DFT-PBEsol run on RbTaAs₂ (space group I-42d, tetragonal), using the KTaAs₂ cell parameters (remark: without LO-TO splitting) finished: highest phonon wavenumber at q = 0 (without LO–TO splitting) = 307 cm⁻¹
DFT-r2SCAN run on Si₄Ge₃Sn (space group R3m, rhombohedral) (remark: without LO-TO splitting) finished: highest phonon wavenumber at q = 0 (without LO–TO splitting) = 473 cm⁻¹
DFT-PBEsol run on HgPb2Br4 (space group C2/m) (remark: without LO-TO splitting) finished: highest phonon wavenumber at q = 0 (without LO–TO splitting) = 123 cm⁻¹
DFT-r2SCAN run on Cs₂Al₂As₂S (space group C2/m, monoclinic) (remark: without LO-TO splitting) finished: highest phonon wavenumber at q = 0 (without LO–TO splitting) = 403 cm⁻¹
DFT-PBEsol run on NaLiTa2S4 (space group P-3m1) (remark: without LO-TO splitting) finished: highest phonon wavenumber at q = 0 (without LO–TO splitting) = 437 cm⁻¹
AM05 run on BiTeF (space group P6₃mc, hexagonal), +2% (0001) biaxial strain (remark: without LO-TO splitting) finished: highest phonon wavenumber at q = 0 (without LO–TO splitting) = 204 cm⁻¹
DFT-r2SCAN run on SnSi₆C (space group Pm, monoclinic), -2.25% biaxial (100) strain at constant perpendicular cell length (remark: without LO-TO splitting) finished: highest phonon wavenumber at q = 0 (without LO–TO splitting) = 762 cm⁻¹
PBEsol+D3(BJ) run on NaGeO₆I (space group P312, trigonal) (remark: without LO-TO splitting) finished: highest phonon wavenumber at q = 0 (without LO–TO splitting) = 702 cm⁻¹
SevenNet-0 (machine-learned potential) run on Cd₃Se₂Te (space group P3m1, trigonal), +3% biaxial (0001) strain at constant perpendicular cell length (remark: without LO-TO splitting) finished: highest phonon wavenumber at q = 0 (without LO–TO splitting) = 160 cm⁻¹
optB86b-vdW run on CdNbPt₂ (space group P4/mmm, tetragonal) (remark: without LO-TO splitting) finished: highest phonon wavenumber at q = 0 (without LO–TO splitting) = 227 cm⁻¹
DFT-PBEsol run on calcite CaCO₃, +1.5% (10-10) biaxial strain (remark: without LO-TO splitting) finished: highest phonon wavenumber at q = 0 (without LO–TO splitting) = 1426 cm⁻¹; vs measured: CaCO3 (calcite, R-3c): highest zone-centre phonon 1440 cm⁻¹ (powder, film, micro-Raman)
DFT-r2SCAN run on K₂PBr₅ (space group C2, monoclinic) (remark: without LO-TO splitting) finished: highest phonon wavenumber at q = 0 (without LO–TO splitting) = 344 cm⁻¹
HISS run on MnInAl2 (space group I4/mmm) (remark: doubtful; without LO-TO splitting) finished: highest phonon wavenumber at q = 0 (without LO–TO splitting) = 237 cm⁻¹
PET-MAD-S 1.6 (machine-learned potential) run on SrLa₂S₂F₄ (space group I4/mmm, tetragonal), +1% biaxial (001) strain at constant perpendicular cell length (remark: without LO-TO splitting) finished: highest phonon wavenumber at q = 0 (without LO–TO splitting) = 365 cm⁻¹
DFT-r2SCAN run on In₂Al₂N₃As (space group Cmm2, orthorhombic) (remark: without LO-TO splitting) finished: highest phonon wavenumber at q = 0 (without LO–TO splitting) = 619 cm⁻¹
DFT-HSE06 run on V2Ru3Zn (space group P4/mmm) (remark: without LO-TO splitting) finished: highest phonon wavenumber at q = 0 (without LO–TO splitting) = 364 cm⁻¹
MACE-MPA-0 (machine-learned potential) run on Cu₂InGaTe₄ (space group I-4, tetragonal), +0.75% (110) biaxial strain (remark: without LO-TO splitting) finished: highest phonon wavenumber at q = 0 (without LO–TO splitting) = 177 cm⁻¹
r2SCAN+D3(BJ) run on Sr2ScAuO6 (space group Fm-3m) (remark: without LO-TO splitting) finished: highest phonon wavenumber at q = 0 (without LO–TO splitting) = 807 cm⁻¹
PET-OMAD-S+D3(BJ) (machine-learned potential) run on As3P (space group P-1) (remark: without LO-TO splitting) finished: highest phonon wavenumber at q = 0 (without LO–TO splitting) = 320 cm⁻¹
DFT-r2SCAN run on Na₂PdH₆ (space group Fm-3m, cubic) (remark: without LO-TO splitting) finished: highest phonon wavenumber at q = 0 (without LO–TO splitting) = 2006 cm⁻¹
PET-OMat-S (machine-learned potential) run on HfTi₂N₂ (space group Immm, orthorhombic), 2.5 GPa (remark: without LO-TO splitting) finished: highest phonon wavenumber at q = 0 (without LO–TO splitting) = 596 cm⁻¹
DFT-PBEsol run on Ba₁₀CaLa (space group I4/mmm, tetragonal), -1% (100) biaxial strain (remark: without LO-TO splitting) finished: highest phonon wavenumber at q = 0 (without LO–TO splitting) = 117 cm⁻¹
DFT-PBEsol run on MoPt₂ (space group Immm, orthorhombic), ε = -1.5% along [100], all other strain components zero (remark: without LO-TO splitting) finished: highest phonon wavenumber at q = 0 (without LO–TO splitting) = 194 cm⁻¹
DFT-HSE06 run on ZnSnSe (space group P3m1, trigonal), using the HgSnSe cell parameters (remark: without LO-TO splitting) finished: highest phonon wavenumber at q = 0 (without LO–TO splitting) = 144 cm⁻¹
r2SCAN+D3(BJ) run on W3SnS6Se2 (space group P3m1) (remark: without LO-TO splitting) finished: highest phonon wavenumber at q = 0 (without LO–TO splitting) = 419 cm⁻¹
DFT-PBEsol run on Ca₂LaAgF₈ (space group I4/mmm, tetragonal) (remark: without LO-TO splitting) finished: highest phonon wavenumber at q = 0 (without LO–TO splitting) = 417 cm⁻¹
DFT-PBEsol run on SnHfSiGeO₇ (space group P1, triclinic), uniaxially strained by -1.2% along [001] (remark: without LO-TO splitting) finished: highest phonon wavenumber at q = 0 (without LO–TO splitting) = 918 cm⁻¹
DFT-HSE06 run on ZrNiCuAl (space group F-43m, cubic) (remark: without LO-TO splitting) finished: highest phonon wavenumber at q = 0 (without LO–TO splitting) = 274 cm⁻¹
SevenNet-0 (machine-learned potential) run on HfPtNi₂ (space group P4/mmm, tetragonal) (remark: without LO-TO splitting) finished: highest phonon wavenumber at q = 0 (without LO–TO splitting) = 202 cm⁻¹
DFT-PBEsol run on Mo₄ZnInC₂ (space group P-6m2, hexagonal) (remark: without LO-TO splitting) finished: highest phonon wavenumber at q = 0 (without LO–TO splitting) = 625 cm⁻¹
DFT-HSE06 run on Ni₅Cu (space group P4/mmm, tetragonal) (remark: without LO-TO splitting) finished: highest phonon wavenumber at q = 0 (without LO–TO splitting) = 290 cm⁻¹
PET-OMAD-S (machine-learned potential) run on In₂Ga₅P₄As₃ (space group Cm, monoclinic) (remark: without LO-TO splitting) finished: highest phonon wavenumber at q = 0 (without LO–TO splitting) = 354 cm⁻¹